Simulation summary

Crystal; Symmetry; Case; Method; Cell volume per atom [A^3/atom]; lab value
Zn2Cd4SeTe5; No. 156; ε_biax = -1.5% in the (0001) plane; Stillinger-Weber (force field); 30.4; -
NbWSiC3; No. 156; -; BEEF-vdW; 12.5; -
Sc3Si2; No. 127; -; BEEF-vdW; 19.2; -
Ba2CuO3; No. 71; uniaxial [001] strain of -1%; r²SCAN+rVV10; 16.7; -
AgAuCl4; C2/c; +1% biaxial strain in the (001) plane; rVV10; 24.6; unstrained AgAuCl4 (C2/c): volume 24.88 Å³/atom (diffraction)
Si5C2Ge3; No. 160; at a pressure of 4 GPa; r²SCAN; 16.0; -
Al4N3Sb; No. 25; -; PET-MAD-S 1.6 (machine-learned potential); 13.3; -
Zr6RuIn2; P-62m; -; HSE06; 21.9; -